## CsMgAgS2 (Cmme, orthorhombic)
r2SCAN+D3(BJ) results
volume: 26.8 Å³/atom

## NaLiSrBr4 (Cm, monoclinic), at a pressure of 3 GPa
WC results
volume: 26.1 Å³/atom

## HfNb4 (R-3m)
OFR2 results
volume: 18.3 Å³/atom

## KGaGeSe3S (P1)
PBEsol results
volume: 28.3 Å³/atom

## Na2ZnOTe (P4/mmm)
PBEsol results
volume: 18.0 Å³/atom

## AgAlSe2O8 (C2/m)
PBEsol results
volume: 13.2 Å³/atom

## zinc-blende BeSe (F-43m, cubic), -2.4% equibiaxial strain in (111)
CAM-B3LYP results
volume: 16.4 Å³/atom

## Ga2Te5 (I4/m)
HSE06 results
volume: 32.6 Å³/atom

## PtCu4 (I4/m)
HSE06 results
volume: 12.7 Å³/atom

## Cs3H2F (Immm, orthorhombic), +1.5% equibiaxial strain in (001)
r2SCAN results
volume: 30.8 Å³/atom

## NbWMo (P3m1, trigonal)
SevenNet-l3i5 (machine-learned potential) results
volume: 16.7 Å³/atom

## SbAsO4 (I4_1md, tetragonal)
HISS results
volume: 12.2 Å³/atom
measured: SbAsO4 (P21/m): volume = 14.65 Å³/atom (diffraction)

## Cu2AlBSe4 (I-4)
r2SCAN results
volume: 19.2 Å³/atom

## K2RhO2F (P-3m1, trigonal)
r2SCAN results
volume: 13.9 Å³/atom

## Sr5MgS6 (C2/m, monoclinic), +2.4% uniaxial deformation along [010]
PET-OMat-S (machine-learned potential) results
volume: 26.5 Å³/atom

## ordered Mg0.25Zn0.75S (P-43m, cubic)
PBEsol results
volume: 20.0 Å³/atom

## Sn2CuIn (P4/mmm, tetragonal)
LDA results
volume: 21.4 Å³/atom

## ordered KTa0.5Nb0.5O3 (R3, rhombohedral)
r2SCAN results
volume: 15.2 Å³/atom

## Ti2RuSi2 (Immm, orthorhombic), +1.6% equibiaxial strain in (001)
r2SCAN results
volume: 15.0 Å³/atom

## Cs2HgSe (Fm-3m)
r2SCAN results
volume: 40.3 Å³/atom

## hexagonal delafossite ScCuO2, at a pressure of 2.5 GPa
PBEsol results
volume: 12.4 Å³/atom
measured: ScCuO2 (P63/mmc) at ambient pressure: volume = 12.78 Å³/atom (11 K, diffraction)

## Cu (Fm-3m)
TM results
volume: 11.3 Å³/atom
measured: volume = 11.60 Å³/atom (diffraction)

## CdSiF6 (R-3, rhombohedral), -2% equibiaxial strain in (10-10)
LDA results
volume: 11.2 Å³/atom

## BaB2PbO6 (R-3)
MACE-MPA-0 (machine-learned potential) results
volume: 14.3 Å³/atom

## Nb2VZn (P4/mmm, tetragonal)
PET-OMat-S (machine-learned potential) results
volume: 16.2 Å³/atom

## LiNaGeF6 (P312, trigonal)
PET-MAD-S 1.6 (machine-learned potential) results
volume: 11.8 Å³/atom

## Cd4SbAs3Br4 (Cm, monoclinic)
HSE06+D3(BJ) results
remark: doubtful: it relaxed to a cell whose proportions differ from the given one's by over 8%
volume: 28.9 Å³/atom

## ordered Ga0.5Al0.5N (P4/nmm, tetragonal), at a pressure of 2.5 GPa
r2SCAN results
volume: 8.8 Å³/atom

## Nb2Mo (P4/mmm, tetragonal)
r2SCAN+SOC results
volume: 17.1 Å³/atom

## RbYIn2I6 (R3)
r2SCAN results
volume: 48.3 Å³/atom

## Ga3NPBi (P1, triclinic)
PBEsol results
volume: 19.5 Å³/atom

## HgSnS (P3m1, trigonal)
MS0 results
volume: 27.0 Å³/atom